Calculated properties

formula, space group, case, experiment, theory, remark, result
rock-salt GaP, Fm-3m, -, GaP (F-43m): highest zone-centre phonon = 364.8 cm⁻¹ (far-infrared ellipsometry), PET-MAD-S 1.6 (machine-learned potential), without LO-TO splitting, maximum zone-center phonon frequency (no LO-TO splitting) 132 1/cm
SrScZn2Ga2, P-3m1, on the lattice of SrYZn2Ga2, -, HISS, -, average DOS within approximately ±0.2 eV of the Fermi level 0.327 states/eV per atom
KSnSeS2, P1, -, -, LDA, -, V/N 26.8 A^3/atom
Mg₃Zn₂Se₅, I4̄m2, -, -, HISS, -, calculated minimum direct energy gap 3.437 eV
NiAs-type scandium monotelluride, P6₃/mmc, -1% axial strain in the [11̄00] direction, -, HSE06, -, V/N 25.2 A^3/atom
Ga₃AlAsSb₃, Pmm2, -1.2% isotropic strain within the (100) plane, -, r2SCAN, -, longest Ga bond length in the first coordination shell 2.649 Å; out-of-plane strain ε⊥ for the (100) orientation 0.674 %
Sc₂Se₃ (scandium(III) selenide), C2/m, -, -, r2SCAN-L, -, ΔE (vs. R3̄ phase) -15.76 meV atom⁻¹
TaMo, Fd3̄m, -, -, HSE03, -, calculated band gap Eg 0.00 eV
Ru₃Zr₂Si, P3̄m1, -, -, PBEsol, -, compression modulus 222 GPa
CoMgSb, F-43m, -, -, HSE06, -, compression modulus 99 GPa
VRh, Cmmm, -, -, PET-OMAD-S (machine-learned potential), -, arithmetic mean of the Voigt and Reuss shear moduli 91.43 GPa; E_Hill 243.4 GPa; polycrystalline Poisson's ratio ν (Hill average) 0.331; longitudinal acoustic velocity (polycrystalline average) 6.099 km/s; transverse wave speed cT in a polycrystalline solid 3.066 km/s; θD from elastic constants 433.9 K
LuLiSTe, R3̄m, -, -, PBEsol, -, static dielectric constant κ 13.7